Within r2SCAN+U, the lanthanum vanadium oxide La11V12O36 (P1) is found to have a mass per unit volume of 6.31 g/cc and a formation energy ΔEcp relative to the most competing phases of 12 meV per atom. the iron oxide Fe11O12 (P-1) was studied in r2SCAN+U, where its energy lowering from the trial's own spin structure to the most stable one found, whether collinear or non-collinear equals 0.0 meV per magnetic atom, its stabilisation energy of non-collinear magnetic order at fixed crystal structure equals 0.0 meV per magnetic atom, its noncollinear stabilization energy relative to the most stable collinear configuration equals 0.0 meV per magnetic atom, its energy gain of noncoplanar order over the lowest coplanar or collinear state equals 0.0 meV per magnetic atom, its energy of the FM state above the lowest magnetic order (collinear or noncollinear) equals 52 meV per magnetic atom and its magnetization allowing for noncollinear spins equals 0.00 T. Within r2SCAN+DMFT at 600 K with a fixed double counting, the Fe-In-Sn compound Fe3InSn2 (P6/mmm) is found to have a relative DMFT spectral weight of the magnetic ions at the poorer gap edge (taken as 0 for no gap or a gap set by a wide band) of 0.00 %. ZrGeO4 (I41/a) was studied in HSE06, where its calculated band-gap energy equals 5.75 eV. Within the RPA on the volume (on r2SCAN's orbitals), Th2AsON (P3m1) is found to have an equilibrium volume V0 within the random phase approximation (RPA) of 19.86 Å^3/atom. γ-ZrNiH3 was studied in r²SCAN, where its mean atomic volume equals 7.9 Å^3/atom. Within r²SCAN, the scandium tantalum carbide ScTaC2 (R-3m) is found to have a magnetization M of 0.00 μB per atom. The (112) surface of scandium copper silicide ScCuSi (Pnma) was studied in r²SCAN, where its surface energy equals 1.68 J/m². Within derived from r2SCAN and from AFQMC on cohesion (with the RPA's size correction), chalcopyrite ZnSiAs2 is found to have an AFQMC cohesive energy density of 0.1524 eV/Å³. Within HSE06, pyrochlore Y2Hf2O7 is found to have a calculated band-gap energy of 4.81 eV. the zirconium selenide ZrSe3 (P21/m) (carriers: electrons) was studied in HSE06 with spin-orbit coupling where it matters, at 300 K, where its electron density-of-states effective mass (HSE06) equals 1.43 m_e. Experiment gives CeSiO4 (I41/amd) a bulk modulus of 171 GPa (zircon, powder, 300 K, high-pressure synchrotron XRD). Within HSE06, stetindite (CeSiO4) is found to have a B (HSE06) of 177 GPa, a shear modulus calculated with the HSE06 hybrid functional of 66 GPa and an E (HSE06) of 175 GPa.